DFT results

At the PET-MAD-S 1.6 (machine-learned potential) level, cubic Ta3Ru (Pm-3n, #223) shows a ΔH_f of -0.22 eV per atom.
According to r²SCAN+D3(BJ), orthorhombic Sr3CaTe4 (Cmmm, #65) has a ΔH_f of -2.02 eV per atom.
According to r²SCAN+D4, Ba2SrCaBi2Br2 (R3m) has a computed energy gap of 2.20 eV.
According to GGA-PBEsol, orthorhombic W2Mo4CoRu3 (Amm2, #38) has a volume per atom of 14.5 Å3/atom.
At the r²SCAN level, hexagonal Ag5Se (P-62m, #189) shows an electronic DOS in a window of about ±0.2 eV centered on the Fermi energy of 0.190 states/eV per atom, a free-carrier plasma energy averaged over all directions of 3.873 eV, a Drude ħω_p (ab-plane component) of 3.366 eV, a c-axis Drude plasma frequency of 4.727 eV, a mean ρ_0 × λ over crystal directions of 25.89 10⁻¹⁶ Ω m² and a resistivity–mean free path product in the basal plane of 34.58 10⁻¹⁶ Ω m².
At the r²SCAN level, Mg5Au (P4/mmm) shows an out-of-plane (c-axis) ρλ product of 11.05 10⁻¹⁶ Ω m².
At the PET-OMAD-S (machine-learned potential) level, β-SrBr2 (Fm-3m) shows a min. optical phonon freq. at Γ (imag. as negative) of 104.5 1/cm, an average κ_L at 300 K of 1.333 W/mK and a direction-averaged lattice contribution to the thermal conductivity at 300 K with every element isotopically pure of 1.335 W/mK.
According to GGA-PBEsol, tetragonal Li3AgCl4 (I-42m, #121) (remark: doubtful) has a hole conductivity effective mass (directional harmonic mean) of 2.552 m_e.
According to r²SCAN, tetragonal MgCd2HgS4 (I-42m, #121) (biaxially strained by +1% in the (001) plane) has a relative change in the (001) interplanar spacing of -1.484 %.
At the GGA-PBEsol level, monoclinic LaAl2In3Te6 (Cm, #8) shows a volume per atom of 29.8 Å3/atom.
At the SevenNet-0 (machine-learned potential) level, orthorhombic Hf3Se (Cmcm, #63) (remark: doubtful: it relaxed to a cell whose proportions differ from the given one's by over 8%) shows an incompressibility of 116 GPa.
When NaSnAs (P63mc) is measured, the band gap is 0.65 eV (powder, diffuse reflectance). According to HSE06+D3(BJ), hexagonal NaSnAs (P63mc, #186) has a computed energy gap of 0.62 eV.